ε-cobalt (space group No. 213), (001) in-plane biaxial strain of -3.6%; PBEsol; volume: 10.3 Å³/atom [expt.: unstrained Co (Fm-3m): volume = 11.13 Å³/atom (291 K, diffraction)]
C5FeO5 (space group No. 15), under an applied pressure of 3 GPa; M06-SX; calculated band gap: 5.10 eV
Pb6HgSTe6 (space group No. 160); PET-OMAD-S (machine-learned potential) (remark: without LO-TO splitting); highest zone-center phonon: 175 cm-1
Ca2HfTiO6 (space group I4/m); r2SCAN (remark: doubtful); hole mass (harmonic mean over directions): 0.746 m_e